DFT results

HSE predicts that Hg2Mg2Se3Te (space group P-4m2) (-1.6% (100) biaxial strain) (remark: without LO-TO splitting) has a maximum zone-center phonon frequency (no LO-TO splitting) of 295 cm⁻¹. rVV10 predicts that Zn2Ga2S5 (space group P-3m1) (remark: without LO-TO splitting) has a maximum zone-center phonon frequency (no LO-TO splitting) of 412 cm⁻¹. MACE-MPA-0 (machine-learned potential) predicts that CoMn3B2 (space group Fmm2) (remark: without LO-TO splitting) has a maximum zone-center phonon frequency (no LO-TO splitting) of 468 cm⁻¹. MACE-MPA-0+D3(BJ) (machine-learned potential) gives YGaCO (space group P6_3mc) (remark: without LO-TO splitting) a maximum zone-center phonon frequency (no LO-TO splitting) of 499 cm⁻¹. MACE-MPA-0 (machine-learned potential) gives Sr2AgZn (space group P4/mmm) (remark: without LO-TO splitting) a maximum zone-center phonon frequency (no LO-TO splitting) of 102 cm⁻¹. GGA-PBEsol gives MgZnO2 (space group C2/m) (at 2.5 gigapascals) (remark: without LO-TO splitting) a maximum zone-center phonon frequency (no LO-TO splitting) of 543 cm⁻¹. GGA-PBEsol predicts that LaSc2NSe2 (space group P-3m1) (remark: without LO-TO splitting) has a maximum zone-center phonon frequency (no LO-TO splitting) of 391 cm⁻¹. r2SCAN+D3(BJ) gives Sb2S2Se (space group R-3m) (at 1 gigapascals) (remark: without LO-TO splitting) a maximum zone-center phonon frequency (no LO-TO splitting) of 289 cm⁻¹. SevenNet-0 (machine-learned potential) gives Ta3NbCr2 (space group P4/mmm) (remark: without LO-TO splitting) a maximum zone-center phonon frequency (no LO-TO splitting) of 174 cm⁻¹. PET-OMat-S (machine-learned potential) gives rock-salt tantalum(IV) carbide (space group Fm-3m) (-1% (110) biaxial strain) (remark: without LO-TO splitting) a maximum zone-center phonon frequency (no LO-TO splitting) of 550 cm⁻¹. DFT-LDA gives Ca2InCuP2 (space group P-6m2) (remark: without LO-TO splitting) a maximum zone-center phonon frequency (no LO-TO splitting) of 362 cm⁻¹. Experiment gives unstrained Ge (4-layer polytype, P63/mmc) a highest zone-centre phonon of 299 cm⁻¹ (powder, Raman). r²SCAN gives hexagonal-diamond Ge (space group P63/mmc) (+3% shear strain between [0001] and [11-20]) (remark: without LO-TO splitting) a maximum zone-center phonon frequency (no LO-TO splitting) of 295 cm⁻¹. MACE-MPA-0 (machine-learned potential) gives BaZnInGa2 (space group Imm2) (remark: without LO-TO splitting) a maximum zone-center phonon frequency (no LO-TO splitting) of 174 cm⁻¹. DFT-LDA gives Ca3Ag2Ga (space group P4/mmm) (remark: without LO-TO splitting) a maximum zone-center phonon frequency (no LO-TO splitting) of 190 cm⁻¹. PET-OMat-S (machine-learned potential) predicts that La2Ir2Zn (space group Immm) (remark: without LO-TO splitting) has a maximum zone-center phonon frequency (no LO-TO splitting) of 200 cm⁻¹. r²SCAN predicts that silver thioaluminate (space group R-3m) (uniaxial strain ε = -1.2% along [1-100]) (remark: without LO-TO splitting) has a maximum zone-center phonon frequency (no LO-TO splitting) of 468 cm⁻¹. r²SCAN gives Li2SiSSe2 (space group Imm2) (on the lattice of Li2GeSSe2) (remark: without LO-TO splitting) a maximum zone-center phonon frequency (no LO-TO splitting) of 487 cm⁻¹. rVV10 predicts that HfSnPtS6 (space group P3m1) (remark: without LO-TO splitting) has a maximum zone-center phonon frequency (no LO-TO splitting) of 339 cm⁻¹. PET-MAD-S 1.6 (machine-learned potential) gives MgZn3SeTe3 (space group R3m) (remark: without LO-TO splitting) a maximum zone-center phonon frequency (no LO-TO splitting) of 286 cm⁻¹. rVV10 predicts that PbZnSe2 (space group R3m) (remark: without LO-TO splitting) has a maximum zone-center phonon frequency (no LO-TO splitting) of 197 cm⁻¹. r²SCAN gives calcium selenate (space group Pmn2_1) (remark: without LO-TO splitting) a maximum zone-center phonon frequency (no LO-TO splitting) of 911 cm⁻¹. PET-MAD-S 1.6+D3(BJ) (machine-learned potential) gives In8P4As3Sb (space group P3m1) (remark: without LO-TO splitting) a maximum zone-center phonon frequency (no LO-TO splitting) of 330 cm⁻¹. SevenNet-0 (machine-learned potential) gives Cd2Sn2SSe3 (space group P3m1) (remark: without LO-TO splitting) a maximum zone-center phonon frequency (no LO-TO splitting) of 208 cm⁻¹. GGA-PBEsol predicts that Pb2SnSSe2 (space group Imm2) (remark: without LO-TO splitting) has a maximum zone-center phonon frequency (no LO-TO splitting) of 175 cm⁻¹. GGA-PBEsol predicts that In2Ga2Sb3As (space group P3m1) (-1.5% (0001) biaxial strain) (remark: without LO-TO splitting) has a maximum zone-center phonon frequency (no LO-TO splitting) of 217 cm⁻¹. MACE-MPA-0 (machine-learned potential) gives MnFeB2 (space group Amm2) (remark: without LO-TO splitting) a maximum zone-center phonon frequency (no LO-TO splitting) of 729 cm⁻¹. SevenNet-l3i5 (machine-learned potential) predicts that Zn8AgAu (space group P2/m) (in the Ni8AgAu lattice) (remark: without LO-TO splitting) has a maximum zone-center phonon frequency (no LO-TO splitting) of 324 cm⁻¹. rVV10 predicts that TlPN2 (space group Fd-3m) (in the CsPN2 lattice) (remark: without LO-TO splitting) has a maximum zone-center phonon frequency (no LO-TO splitting) of 1117 cm⁻¹. PET-OMAD-S+D3(BJ) (machine-learned potential) predicts that double perovskite LiLa2NbO6 (remark: without LO-TO splitting) has a maximum zone-center phonon frequency (no LO-TO splitting) of 681 cm⁻¹. GGA-PBEsol gives Nb2GaAl3 (space group R-3m) (on the lattice of Hf2GaAl3) (remark: without LO-TO splitting) a maximum zone-center phonon frequency (no LO-TO splitting) of 484 cm⁻¹. GGA-PBEsol predicts that NaZnTeH (space group R-3m) (remark: without LO-TO splitting) has a maximum zone-center phonon frequency (no LO-TO splitting) of 1642 cm⁻¹. GGA-PBEsol predicts that Ti4PdAg (space group Cmmm) (remark: without LO-TO splitting) has a maximum zone-center phonon frequency (no LO-TO splitting) of 305 cm⁻¹.